Simulation summary

LDA predicts that PbSrAsI (Pmm2) (P = 1 GPa) (remark: doubtful: the gap is so narrow that the bands may be crossed or inverted) has a theoretical band gap E$_g$ of 0.05 eV. GLLB-SC predicts that Ge$_2$SiN$_4$ (Cc) has a theoretical band gap E$_g$ of 4.29 eV. WC gives MoP (P$\bar{6}$m2) ((0001) in-plane biaxial strain of -1.6%) a theoretical band gap E$_g$ of 0.00 eV. As measured, unstrained MoP (P-6m2) has a band gap of 0 eV (a metal, no gap). r²SCAN+D3(BJ) predicts that AlIn$_3$Sb$_4$ (Pmm2) has a theoretical band gap E$_g$ of 0.61 eV. HSE06 gives PbHfBa$_2$O$_6$ (I4/m) a theoretical band gap E$_g$ of 3.75 eV. PBE predicts that MgS$_2$ (R$\bar{3}$m) (starting from the C2/m structure) has a theoretical band gap E$_g$ of 0.97 eV. LDA gives Nb$_4$CN$_3$ (P$\bar{6}$m2) a theoretical band gap E$_g$ of 0.00 eV. rVV10 gives Sn$_2$Sb$_2$O$_5$ (P$\bar{3}$m1) (cell parameters taken from Ge$_2$Sb$_2$O$_5$) a theoretical band gap E$_g$ of 0.00 eV. HSE06@PBE predicts that Sn$_2$SiS$_4$ (P2$_1$/c) (+4.5% [010] uniaxial strain) has a theoretical band gap E$_g$ of 2.58 eV. Measurements on unstrained Sn2SiS4 (monoclinic, P21/c) find a band gap of 2.0 eV. HSE06@PBE predicts that GaInP$_2$ (P3m1) ((0001) in-plane biaxial strain of -1.2%) has a theoretical band gap E$_g$ of 1.51 eV. In the lab, unstrained In0.5Ga0.5P (alloy) shows a band gap of 1.99 eV (13 K, direct). r²SCAN predicts that InBPAs (P3m1) (remark: doubtful: so small a gap may close between the k-points) has a theoretical band gap E$_g$ of 0.10 eV. r²SCAN gives CrPdO$_2$ (C2/m) (-3% [010] uniaxial strain) a theoretical band gap E$_g$ of 0.00 eV. When unstrained CrPdO2 (R-3m) is measured, the band gap is 0 eV (a metal, no gap). PBE+D3 gives AgSr$_2$O$_6$I (Fm$\bar{3}$m) a theoretical band gap E$_g$ of 0.00 eV. r²SCAN gives HfCo2 (Fd-3m) (at 9 GPa) a theoretical band gap E$_g$ of 0.00 eV. PBEsol gives Al$_3$In$_2$Sc$_2$N$_7$ (R3m) a theoretical band gap E$_g$ of 0.87 eV. LAK gives Mn2FeNi (P4/mmm) a theoretical band gap E$_g$ of 0.00 eV. PBE gives SiTi (Fm$\bar{3}$m) (-1.5% biaxial strain in (001), no Poisson relaxation) a theoretical band gap E$_g$ of 0.00 eV. Experimentally, unstrained SiTi (Pnma) has a band gap of 0 eV (metallic, no gap). vdW-DF-C09 gives hexagonal Ge$_2$Sb$_2$Te$_5$ (+1% [1$\bar{1}$00] uniaxial strain) a theoretical band gap E$_g$ of 0.17 eV. As measured, unstrained Ge2Sb2Te5 (hexagonal, P-3m1) has an optical gap of 0.5 eV. SCAN predicts that wurtzite InP (P6$_3$mc) has a theoretical band gap E$_g$ of 1.04 eV. Experimentally, InP (P63mc) has a band gap of 1.42 eV (nanostructure, 300 K, photoluminescence). PBEsol0 gives ZnCdO$_2$ (R3m) ((0001) in-plane biaxial strain of +1%) a theoretical band gap E$_g$ of 1.94 eV. PBE0 predicts that Ti$_2$SrBaO$_6$ (P4/mmm) has a theoretical band gap E$_g$ of 3.97 eV. Experiment gives Ba0.5Sr0.5TiO3 (alloy, Pm-3m) an optical gap of 3.2 eV (film, spin-coated at 8000 rpm on Si, annealed at 850 C, Tauc plot from reflectance). PBEsol predicts that Cd$_2$Li$_2$NP (R3m) (shear strain of +3% between the [0001] and [11$\bar{2}$0] directions) has a theoretical band gap E$_g$ of 0.00 eV. HSE06@PBE predicts that Ge$_2$OF$_5$ (C2/m) has a theoretical band gap E$_g$ of 4.76 eV. GW (G0W0 from PBE) predicts that TiO$_2$(B) (C2/m) has a theoretical band gap E$_g$ of 4.44 eV. As measured, it has a band gap of 3.0 eV (TiO2 (B), n-type). revPBE predicts that CaCl$_2$ (Fm$\bar{3}$m) (shear strain of +1.12% between the [110] and [001] directions) has a theoretical band gap E$_g$ of 5.31 eV. Experimentally, unstrained CaCl2 (Pnnm) has a band gap of 10.5 eV (single crystal, XPS and quantum yield). HSE06@PBE gives PbBaCs$_2$Cl$_6$ (P4/mmm) (P = 2 GPa) a theoretical band gap E$_g$ of 3.32 eV. HSE06 gives pretulite (ScPO$_4$) ((001) in-plane biaxial strain of -1%) a theoretical band gap E$_g$ of 6.76 eV. In the lab, unstrained ScPO4 (I41/amd) shows an optical gap of 7.5 eV (powder, exciton peak in VUV luminescence excitation spectrum). r²SCAN predicts that Mo$_2$As$_2$O (R$\bar{3}$m) (-1.5% [0001] uniaxial strain) has a theoretical band gap E$_g$ of 0.00 eV. GW (G0W0 from PBE) predicts that wurtzite GaN ((11$\bar{2}$0) in-plane biaxial strain of +2.4%) has a theoretical band gap E$_g$ of 2.37 eV. When unstrained GaN (wurtzite, P63mc) is measured, the band gap is 3.39 eV (298 K). PBE predicts that GaAl$_2$In$_3$Sb$_3$As$_3$ (Cm) has a theoretical band gap E$_g$ of 0.00 eV. PBEsol gives LiI (P6$_3$mc) (-2.25% biaxial strain in (0001), no Poisson relaxation) a theoretical band gap E$_g$ of 4.41 eV. In the lab, LiI (P63mc) shows an optical gap of 6.12 eV (film, exciton spectrum). r²SCAN predicts that Au4CuIn2Sn (Pmm2) (at 12 GPa) has a theoretical band gap E$_g$ of 0.00 eV.